Simulation summary

1. MgAgAs-type LuNiSb: HSE06 hybrid DFT computed maximum gap around the Fermi energy 0.380 eV, computed HOMO-LUMO gap 0.380 eV
2. M'-YTaO4 in P2/c, N substituting for O (4-fold site), 12.5% N: HSE06@PBE computed maximum gap around the Fermi energy 2.557 eV, computed HOMO-LUMO gap 1.462 eV, net μ<sub>spin</sub> per cell 1 μ_B, largest atomic spin magnetic moment 0.227 μ_B; vs experimental value: undoped YTaO4 (P2/c): band gap = 5.1 eV (powder, absorption edge and luminescence excitation)